Calculated properties

According to revPBE, ordered In0.5Ga0.5N (Cm, #8) ([100]–[010] shear strain: +5.4%) has a computed E_g (direct) of 0.445 eV. Measurements on In0.5Ga0.5N (alloy, wurtzite, P63mc) find a band gap of 1.75 eV (film, 295 K, optical absorption).

At the r2SCAN level, ordered Si0.5Ge0.25Sn0.25 (R3m, #160) (uniaxial strain ε = +1.6% along [1-100]) (remark: doubtful: differences from other cells or methods may come from unequal k-meshes, smearings or other settings) shows a lowest zone-center optical phonon frequency (negative if imaginary) of 65.04 1/cm.

According to revPBE, Ni2CoFe (Pmmm, #47) (-3% biaxial strain in (001), no Poisson relaxation) has a net spin moment of 1.37 μ_B/atom.

According to r2SCAN+rVV10, TiY2SiO7 (Cm, #8) (remark: doubtful) has a hole eff. mass (directional harmonic avg.) of 3.430 m_0.

According to HSE06@PBE, a sheet of Al4TeSe2S (remark: doubtful) has an E_vac − E_CBM of 3.53 eV.

According to HSE06, In4ThC4 (I4/m, #87) has a computed E_g (direct) of 1.135 eV.

According to rVV10, Pb2SSe (Amm2) has a computed E_g (direct) of 0.849 eV. As measured, PbS0.5Se0.5 (alloy, Fm-3m) has a band gap of 0.33 eV (300 K).

At the PET-OMat-S (machine-learned potential) level, MoZrGeSi3 (Amm2, #38) shows a lowest zone-center optical phonon frequency (negative if imaginary) of 126.9 1/cm.

At the SevenNet-0 (machine-learned potential) level, CsW2O6 (Fd-3m) (+2% biaxial strain in the (001) plane, other dimensions held) shows an energy relative to the unstrained structure of 9.307 meV per atom and an average in-plane normal stress (+ tensile, − compressive) of 4.485 GPa.

According to LDA, Ga2AlSb3 (I-4m2) has a lowest zone-center optical phonon frequency (negative if imaginary) of 53.58 1/cm.

According to r2SCAN+rVV10, RbLi4La (P6/mmm) (-1% uniaxial strain along [0001]) has a mean density of states in a window of roughly ±0.2 eV centred on E_F of 0.796 states/eV per atom, an energy relative to the unstrained structure of 0.125 meV per atom and a uniaxial tensile stress (negative in compression) of -0.123 GPa.

According to PBEsol, cubic Laves phase Al2Ca (at 1 gigapascals) has a unit-cell edge length a of 7.906 Å, a density of 2.528 g/cm^3, a mean nearest-neighbor separation of 2.956 Å, a shortest center-to-vertex distance in the Al coordination polyhedron of 2.795 Å, a longest center-to-vertex distance in the Al coordination polyhedron of 2.795 Å and a (V − V_0)/V_0 of -1.615 %. Experiment gives Al2Ca (C15 (Cu2Mg type), Fd-3m) at ambient pressure a = 8.04 Å (diffraction). Experiment gives Al2Ca (Fd-3m) at ambient pressure a density of 2.405 g/cm³ (X-ray density).